Formula & Symmetry & Case & measured & Functional & Remark & Result \\
\hline
Cr$_4$Mo$_3$WN$_8$ & P$\bar{3}$m1, No. 164 & - & - & PET-OMat-S (machine-learned potential) & - & single-crystal elastic constant C44 248.8 GPa; Γ-point frequency of the computational cell's topmost phonon branch 616.2 cm^-1; ν$_{VRH}$ 0.221; longitudinal acoustic velocity (polycrystalline average) 7.641 km s⁻¹; S-wave velocity of the polycrystalline material 4.576 km s⁻¹; Debye temperature from elastic constants 717.3 K \\
Ge$_2$N$_2$O & Cmc2$_1$, No. 36 & (010) slab, 5.8 Å slab & - & PBE+D3(BJ) & doubtful: it includes the strain energy of another functional's geometry & surface formation energy 1.61 J m⁻² \\
germanium-IV & - & - & - & GGA-PBE & - & mean density of states in a window of roughly ±0.2 eV centred on E$_F$ 0.181 states/eV per atom \\
InGaSe$_2$ & P6$_3$mc, No. 186 & - & - & SCAN & - & calculated electronic band gap 0.73 eV \\
wurtzite gallium nitride & - & (10$\bar{1}$0) slab, 8.4 Å slab & GaN (P63mc): ionisation energy = 7.5 eV (p-type; sum of electron affinity and band gap) & PBE0@PBE & - & E$_{vac}$ − E$_{VBM}$ 6.85 eV \\
SrCaGe & Pnma, No. 62 & (001) slab, 4.6 Å slab & - & SevenNet-l3i5 (machine-learned potential) & - & surface formation energy 0.31 J m⁻² \\
Li$_2$Mg$_4$GaAg & P4/mmm, No. 123 & - & - & revTPSS & - & mean density of states in a window of roughly ±0.4 eV centred on E$_F$ 0.242 states/eV per atom; enthalpy of mixing ΔH$_{mix}$ from the Fm$\bar{3}$m end members LiMg$_2$Ag and LiMg$_2$Ga -19.39 meV/atom \\
ilmenite-type lithium niobate & - & (0001) slab, 18.9 Å slab & - & r²SCAN & - & surface formation energy 0.33 J m⁻² \\
Ge$_3$Sn$_2$SiN$_8$ & Pm, No. 6 & - & - & PW91 & doubtful: it includes the strain energy of another functional's geometry & enthalpy of mixing ΔH$_{mix}$ from the P$\bar{6}$ end members Ge$_3$Si$_3$N$_8$ and Ge$_3$Sn$_3$N$_8$ 55.51 meV/atom \\
ScBi2SbTe6 & Cm & - & - & GGA-PBE & - & calculated direct band gap 0.708 eV \\
TaMoS$_3$Te & P3m1, No. 156 & - & - & PBE+D3(BJ) & - & unit-cell edge length a 3.313 Å; unit-cell parameter c 12.33 Å \\
SnSiGe$_2$ & R3m, No. 160 & - & - & GGA-PBE & - & mean density of states in a window of roughly ±0.4 eV centred on E$_F$ 0.082 states/eV per atom \\
Ti$_2$SiGe & C2/m, No. 12 & (100) slab, 4.4 Å slab & - & WC & - & mean density of states in a window of roughly ±0.2 eV centred on E$_F$ 0.520 states/eV per atom \\
NbSi$_3$C$_4$ & P3m1, No. 156 & $\mathrm{P_{Si}}$ center (site 2 of 3), substituted fraction x = 1/12 & - & r²SCAN & - & substitution energy 1.01 eV \\
L12 Cu$_3$Pt & - & (111) slab, 6.5 Å slab & - & RPBE & doubtful & mean density of states in a window of roughly ±0.2 eV centred on E$_F$ 0.346 states/eV per atom \\
NbW$_2$CN$_2$ & P3m1, No. 156 & - & - & GGA-PBE & - & mean density of states in a window of roughly ±0.4 eV centred on E$_F$ 0.293 states/eV per atom \\
O3-sodium cobalt oxide & R$\bar{3}$m, No. 166 & - & a = 2.88, c = 15.58 Å (rhombohedral, ABCABC oxygen packing, powder) & GGA-PBEsol & - & unit-cell edge length a 2.890 Å; unit-cell parameter c 15.37 Å \\
HgZn4Se4Te & Imm2 & - & - & GGA-PBE & - & ΔH$_f$ -0.54 eV per atom \\
orthorhombic germanium monosulfide & Pnma, No. 62 & 2D sheet, layer count 1 & GeS (orthorhombic (GeS-type, Pnma)): ionisation energy = 5.7 eV (photoemission) & HSE06@PBE & - & E$_{vac}$ − E$_{VBM}$ 5.31 eV \\
Mg$_4$CdS$_5$ & Cm, No. 8 & $\mathrm{Li_{i}}^{0}$ center, 30 atoms/cell & - & LDA & doubtful & cell spin magnetic moment 0.003 Bohr magnetons; largest atomic spin magnetic moment 0.000 Bohr magnetons \\
SnSi2 & P3m1 & (11-20) surface, 4.1 Å film, hydrogen-capped & - & GGA-PBE & - & electron affinity (EA) 2.89 eV \\
α-lithium metaborate & - & (010) slab, 4.4 Å slab & - & r²SCAN & - & average nearest-neighbour interatomic distance 1.399 Å; z$_{max}$ − z$_{min}$ of the slab's atomic positions 3.060 Å; minimum nearest-neighbour distance 1.242 Å \\
InGaN2 & - & (11-20) film, about 8 Å thick (on the ordered crystal's own axes), with As for the outermost In & - & PBE0@PBE & - & calculated electronic band gap 2.75 eV \\
MgAg3 & I4/mmm & (100) surface, 8.1 Å film & - & revPBE+D3(BJ) & doubtful: it includes the strain energy of another functional's geometry & surface formation energy 1.77 J m⁻² \\
epsilon-InSe & P-6m2 & sheet, 1 layer & - & PBEsol+D3(BJ) & - & E$_{vac}$ − E$_{VBM}$ 5.83 eV \\
CrSn$_2$ & P6$_2$22, No. 180 & - & - & PET-OMat-S (machine-learned potential) & - & Hill shear modulus 22.97 GPa; Hill-averaged Young's modulus 62.30 GPa; single-crystal elastic constant C11 89.72 GPa; single-crystal elastic constant C12 47.48 GPa; single-crystal elastic constant C13 66.09 GPa; single-crystal elastic constant C33 144.0 GPa \\
Hf$_4$CN$_3$ & Pm$\bar{3}$m, No. 221 & - & - & WC & - & enthalpy of mixing ΔH$_{mix}$ from the Fm$\bar{3}$m end members HfN and HfC -38.73 meV/atom \\
ZrTi2N3 & P-3m1 & (10-10) surface, 10.7 Å film & - & rev-vdW-DF2 & - & mean density of states in a window of roughly ±0.2 eV centred on E$_F$ 0.476 states/eV per atom \\
Be$_3$Ni & I4/mmm, No. 139 & (100) slab, 6.3 Å slab & - & r²SCAN & - & electron work function 4.70 eV \\
AgCuPO$_4$ & P2$_1$/c, No. 14 & $\mathrm{Va_{Ag}}^{0}$ center, 28 atoms/cell & - & r²SCAN & - & calculated largest energy gap near the Fermi level 2.444 eV; calculated occupied-unoccupied gap 0.000 eV \\
KCu$_4$S$_3$ & P4/mmm, No. 123 & $\mathrm{Se_{S}}$ center (8-fold site), substituted fraction x = 1/12 & - & GGA-PBEsol & - & substitution energy 0.24 eV \\
SrPtSi & P2$_1$3, No. 198 & - & - & SCAN & - & mean density of states in a window of roughly ±0.4 eV centred on E$_F$ 0.232 states/eV per atom \\